First-principles data

wurtzite SiGe (space group P6₃mc, hexagonal)
functional: r2SCAN meta-GGA
volume: 21 Å³/atom

monoclinic Ti₃W₃C₅ (space group Cm, monoclinic), +0.8% biaxial strain in the (001) plane
functional: DFT (PBEsol)
volume: 11 Å³/atom

hexagonal LaNi₂Si₃ (space group P6/mmm, hexagonal), +2.4% biaxial strain in the (0001) plane
functional: PET-OMAD-S (machine-learned potential)
volume: 15 Å³/atom

rhombohedral GaAl₄PAs₄ (space group R3m, rhombohedral), +2% biaxial strain in the (0001) plane
functional: DFT (PBE)
volume: 24 Å³/atom

rhombohedral TiSn₃S₈ (space group R-3m, rhombohedral), +1% uniaxial strain along [1-100]
functional: DFT (PBEsol)
volume: 22 Å³/atom

In2GaSb3 (space group P3m1)
functional: PET-OMAD-S (machine-learned potential)
volume: 33 Å³/atom

monoclinic NbMoCN (space group C2, monoclinic), -3% biaxial strain in the (001) plane
functional: DFT (PBEsol)
volume: 10 Å³/atom

Ga2Al3As3Sb2 (space group R3m), +1% biaxial strain in the (11-20) plane
functional: DFT (PBEsol)
volume: 26 Å³/atom

orthorhombic WSb₂ (space group Fdd2, orthorhombic)
functional: DFT (PBE)
volume: 24 Å³/atom

monoclinic Ge₂Sb₂Te₅ (space group Cm, monoclinic)
functional: PET-OMat-S (machine-learned potential)
volume: 32 Å³/atom

beta-Ge3N4 (space group P63/m), started as P63/m
functional: DFT (PBEsol)
volume: 12 Å³/atom

cubic K₂VSbO₆ (space group Fm-3m, cubic), at 9 GPa
functional: MACE-MPA-0 (machine-learned potential)
volume: 12 Å³/atom

B2 TiZn (space group Pm-3m), started as CsCl type
functional: DFT (PBE)
volume: 16 Å³/atom

TiAl3-type TaPd₃
functional: PET-OMat-S (machine-learned potential)
volume: 16 Å³/atom
experimental value: volume 15.01 Å³/atom (diffraction)

hexagonal WS₃ (space group P6/mmm, hexagonal), at 4 GPa
functional: PET-OMat-S (machine-learned potential)
volume: 26 Å³/atom

rhombohedral Co₄GeSi₃ (space group R3, rhombohedral), -0.75% biaxial strain in the (0001) plane
functional: DFT (PBEsol)
volume: 11 Å³/atom

trigonal In₄Se₃S (space group P3m1, trigonal)
functional: r2SCAN+rVV10
volume: 29 Å³/atom

hexagonal CrBC (space group P-6m2, hexagonal)
functional: DFT (PBEsol)
volume: 7 Å³/atom

monoclinic Ga₅AlAs₆ (space group Cm, monoclinic), -0.8% uniaxial strain along [001]
functional: SevenNet-0 (machine-learned potential)
volume: 24 Å³/atom

cubic Cs₃ScI₆ (space group Fm-3m, cubic)
functional: SevenNet-0 (machine-learned potential)
volume: 55 Å³/atom

tetragonal NaBiTi₂O₆ (space group P4mm, tetragonal), +1.5% biaxial strain in the (001) plane
functional: SevenNet-l3i5+D3(BJ) (machine-learned potential)
volume: 12 Å³/atom

Mn4HgPb (space group P-6m2)
functional: DFT (PBEsol)
volume: 16 Å³/atom

orthorhombic ZnHgSeTe (space group Pmm2, orthorhombic), +1.5% biaxial strain in the (001) plane
functional: Stillinger-Weber (force field)
volume: 28 Å³/atom

trigonal TaW₃CN₃ (space group P3m1, trigonal)
functional: DFT (PBEsol)
volume: 10 Å³/atom

orthorhombic La₃TiSc₂O₉ (space group Cmmm, orthorhombic)
functional: DFT (PBEsol)
volume: 13 Å³/atom

orthorhombic Hf₂WTaO₈ (space group Cmmm, orthorhombic)
functional: DFT-LDA
volume: 12 Å³/atom

tetragonal GeTi₃O₈ (space group P-4m2, tetragonal)
functional: PET-MAD-S 1.6 (machine-learned potential)
volume: 11 Å³/atom

8H-ZnS (space group P63mc), -1% biaxial strain in the (0001) plane
functional: SevenNet-l3i5 (machine-learned potential)
volume: 20 Å³/atom
experimental value: unstrained ZnS (8-layer polytype, P63mc): volume 19.71 Å³/atom (diffraction)

rhombohedral Li₂IrFeO₄ (space group R-3m, rhombohedral), at 1.5 GPa
functional: MACE-MPA-0 (machine-learned potential)
volume: 10 Å³/atom

vacancy-ordered double perovskite Cs2WCl6 (space group Fm-3m)
functional: MACE-MPA-0 (machine-learned potential)
volume: 34 Å³/atom
experimental value: volume 29.87 Å³/atom (293 K, diffraction)

rhombohedral AgIn₂ (space group R3m, rhombohedral), at 1 GPa
functional: PET-MAD-S 1.6 (machine-learned potential)
volume: 22 Å³/atom
experimental value: AgIn2 (I4/mcm) at ambient pressure: volume 22.17 Å³/atom (diffraction)

orthorhombic Al₃InP₄ (space group Amm2, orthorhombic), +0.75% uniaxial strain along [100]
functional: GFN1-xTB (tight binding)
volume: 23 Å³/atom